Calculated properties

GGA-PBEsol predicts that bismuth substituting for manganese (Bi_Mn) in AlFe2Mn (I4/mmm) (substitution level 1/8) has a lattice parameter a of 4.003 Å, a unit-cell parameter c of 5.653 Å, an average nearest-neighbor distance at the 8-coordinate dopant site of 2.528 Å and a change in cell volume per atom of 3.431 %. r²SCAN predicts that strontium substituting for rubidium (Sr_Rb) in Cd2KRbAs2 (P4mm) (substitution level 1/4) has a lattice parameter a of 4.649 Å, a unit-cell parameter c of 7.953 Å, an average nearest-neighbor distance at the 9-coordinate dopant site of 3.422 Å and a change in cell volume per atom of -0.480 %. r²SCAN gives W substituting for Re in RbReO4 (I41/a) (1 in 8) a lattice parameter a of 5.900 Å, a unit-cell parameter c of 12.96 Å, an average nearest-neighbor distance at the 4-coordinate dopant site of 1.783 Å and a change in cell volume per atom of 0.111 %. r²SCAN gives Al5Cu (P-3m1) a lattice parameter a of 2.806 Å and a unit-cell parameter c of 13.25 Å. r²SCAN predicts that mercury substituting for zinc (Hg_Zn) (site 1 of 2) in ordered Mg0.25Zn0.75Se (I-42m) (substitution level 1/12) has a lattice parameter a of 5.761 Å, a unit-cell parameter c of 11.56 Å, an average nearest-neighbor distance at the 4-coordinate dopant site of 2.643 Å and a change in cell volume per atom of 1.616 %. r²SCAN predicts that GeSi4C4Sn (I-4) has a lattice parameter a of 7.429 Å and a unit-cell parameter c of 4.756 Å. HSE06 predicts that rock-salt magnesium selenide has a lattice parameter a of 5.456 Å, a density of 4.224 g/cm3, an avg. NN distance r_NN of 2.728 Å and a mean interatomic distance between selenium and its 6 nearest neighbouring atoms of 2.728 Å. Experimentally, MgSe (Fm-3m) has a = 5.463 Å (powder, X-ray diffraction) and a density of 4.21 g/cm³ (rock salt). HSE06 predicts that lanthanum orthovanadate (LaVO4) (P21/c) has a lattice parameter a of 6.711 Å, a b-axis lattice constant of 7.284 Å, a unit-cell parameter c of 8.393 Å and a lattice angle β of the conventional cell of 125.6 deg. Measurements on it find b = 7.283 Å (powder XRD at ambient pressure, on the paper's own axes). r²SCAN predicts that cesium substituting for barium (Cs_Ba) in cubic barium tin oxide (substitution level 1/8) has a lattice parameter a of 4.142 Å, an average nearest-neighbor distance at the 12-coordinate dopant site of 3.025 Å and a change in cell volume per atom of 0.813 %. r²SCAN gives PtMnF6 (R-3) (remark: not the ground state) a lattice parameter a of 5.107 Å, a unit-cell parameter c of 14.10 Å, a density of 5.694 g/cm3, an avg. NN distance r_NN of 1.972 Å and a shortest interatomic distance of 1.959 Å. When PtMnF6 (R-3) is measured, a = 5.09, c = 14.23 Å and the density is 5.64 g/cm³ (LiSbF6 type, powder). HSE06 gives Nb substituting for Zr in Rb2ZrCl2I4 (C2/m) (1 in 4) a lattice parameter a of 13.14 Å, a b-axis lattice constant of 8.281 Å, a unit-cell parameter c of 6.731 Å, an average nearest-neighbor distance at the 2-coordinate dopant site of 2.357 Å and a change in cell volume per atom of -0.497 %. HSE06 gives S substituting for Cr in K2Cr2O7 (C2/c) (1 in 8) a lattice parameter a of 13.20 Å, a b-axis lattice constant of 7.498 Å, a unit-cell parameter c of 7.487 Å, an average nearest-neighbor distance at the 4-coordinate dopant site of 1.483 Å and a change in cell volume per atom of -0.773 %. r²SCAN predicts that cadmium substituting for calcium (Cd_Ca) in Ni2HfCa (P4/mmm) (25% Cd doping) has a lattice parameter a of 3.202 Å, a unit-cell parameter c of 6.723 Å, an average nearest-neighbor distance at the 14-coordinate dopant site of 3.118 Å and a change in cell volume per atom of -3.470 %. r²SCAN gives F substituting for O in IrO2 (Pa-3) (1 in 16) a lattice parameter a of 4.897 Å, an average nearest-neighbor distance at the 3-coordinate dopant site of 2.079 Å and a change in cell volume per atom of 1.013 %. r²SCAN gives BiTa3K4O12 (Im-3m) a lattice parameter a of 8.069 Å, a density of 6.954 g/cm3, an avg. NN distance r_NN of 2.162 Å and a mean interatomic distance between potassium and its 12 nearest neighbouring atoms of 2.853 Å. r²SCAN gives In2YRbI6 (R3) a lattice parameter a of 8.648 Å and a unit-cell parameter c of 22.37 Å. r²SCAN predicts that HgB24P10As10Sb5 (C2) has a lattice parameter a of 10.68 Å, a b-axis lattice constant of 24.41 Å and a unit-cell parameter c of 7.561 Å. r²SCAN gives yttrium substituting for lanthanum (Y_La) in Al3Ir2La (P6/mmm) (substitution level 1/6) a lattice parameter a of 5.500 Å, a unit-cell parameter c of 4.098 Å, an average nearest-neighbor distance at the 18-coordinate dopant site of 3.316 Å and a change in cell volume per atom of -0.938 %. r²SCAN predicts that cobalt substituting for phosphorus (Co_P) (site 2 of 2) in alpha-cadmium diphosphide (substitution level 1/16) has a lattice parameter a of 9.904 Å, a b-axis lattice constant of 5.379 Å, a unit-cell parameter c of 5.252 Å, an average nearest-neighbor distance at the 2-coordinate dopant site of 2.074 Å and a change in cell volume per atom of -0.320 %. r2SCAN+D3(BJ) predicts that Nb substituting for Ta in Ta2Pt3S2Se8 (P-1) (1 in 4) has a lattice parameter a of 3.594 Å, a b-axis lattice constant of 8.359 Å, a unit-cell parameter c of 11.27 Å, an average nearest-neighbor distance at the 6-coordinate dopant site of 2.638 Å and a change in cell volume per atom of 0.343 %. rev-vdW-DF2 predicts that La2SeSTe4 (Pm) has a lattice parameter a of 4.279 Å, a b-axis lattice constant of 4.302 Å, a unit-cell parameter c of 12.84 Å, a density of 6.408 g/cm3, an avg. NN distance r_NN of 2.995 Å and a mean interatomic distance between selenium and its 5 nearest neighbouring atoms of 3.066 Å. r2SCAN+D3(BJ) gives HfSTe (P21/m) a lattice parameter a of 6.556 Å, a b-axis lattice constant of 3.811 Å and a unit-cell parameter c of 6.696 Å. r²SCAN gives Pb2MgSe3 (P-3m1) a lattice parameter a of 4.188 Å and a unit-cell parameter c of 10.45 Å. r²SCAN gives tantalum substituting for barium (Ta_Ba) in SrSi2-type barium silicide (12.5% Ta doping) a lattice parameter a of 6.620 Å, an average nearest-neighbor distance at the 8-coordinate dopant site of 2.916 Å and a change in cell volume per atom of -5.216 %. r²SCAN gives CuAg3 (R-3m) a lattice parameter a of 2.850 Å, a unit-cell parameter c of 27.20 Å, a density of 10.08 g/cm3, an avg. NN distance r_NN of 2.727 Å and a shortest interatomic distance of 2.685 Å. r²SCAN predicts that nitrogen substituting for oxygen (N_O) (next to 2 Ti and 1 W) in TiWO4 (I-4m2) (5% N doping) (remark: doubtful: the cells may differ in a second way, such as a distortion that only some of them made, so their differences needn't come from the stated change) has a lattice parameter a of 3.894 Å, a unit-cell parameter c of 9.009 Å and a change in cell volume per atom of 4.151 %. GGA-PBEsol predicts that cobalt substituting for nickel (Co_Ni) (site 1 of 3) in Ni3Fe3Mn (R3m) (8.33% Co doping) (remark: doubtful) has a lattice parameter a of 2.442 Å, a unit-cell parameter c of 42.19 Å, an average nearest-neighbor distance at the 12-coordinate dopant site of 2.448 Å and a change in cell volume per atom of -0.098 %. GGA-PBEsol gives a mercury substitutional (Hg_Al) (site 1 of 4) in aluminium (Al) (P31m) (substitution level 1/54) a lattice parameter a of 7.800 Å, a unit-cell parameter c of 2.847 Å, an average nearest-neighbor distance at the 11-coordinate dopant site of 2.852 Å and a change in cell volume per atom of 0.659 %. HSE06 predicts that Al2CaPo4 (I422) has a lattice parameter a of 8.354 Å, a unit-cell parameter c of 6.860 Å, a density of 6.452 g/cm3, an avg. NN distance r_NN of 2.841 Å and a mean interatomic distance between calcium and its 8 nearest neighbouring atoms of 3.515 Å. r²SCAN gives gallium substituting for tin (Ga_Sn) in Sn2Ni4Ca (I4/mcm) (substitution level 1/8) a lattice parameter a of 7.615 Å, a unit-cell parameter c of 7.723 Å, an average nearest-neighbor distance at the 8-coordinate dopant site of 2.508 Å and a change in cell volume per atom of -1.535 %. r²SCAN predicts that Ti substituting for Cd in CdIn2O4 (I41/amd) (1 in 4) has a lattice parameter a of 6.505 Å, a unit-cell parameter c of 9.249 Å, an average nearest-neighbor distance at the 4-coordinate dopant site of 1.873 Å and a change in cell volume per atom of 0.498 %. r²SCAN gives hafnium substituting for titanium (Hf_Ti) (site 1 of 2) in NbTi2ZrN4 (P4mm) (substitution level 1/8) a lattice parameter a of 3.117 Å, a unit-cell parameter c of 8.771 Å, an average nearest-neighbor distance at the 6-coordinate dopant site of 2.212 Å and a change in cell volume per atom of 1.149 %.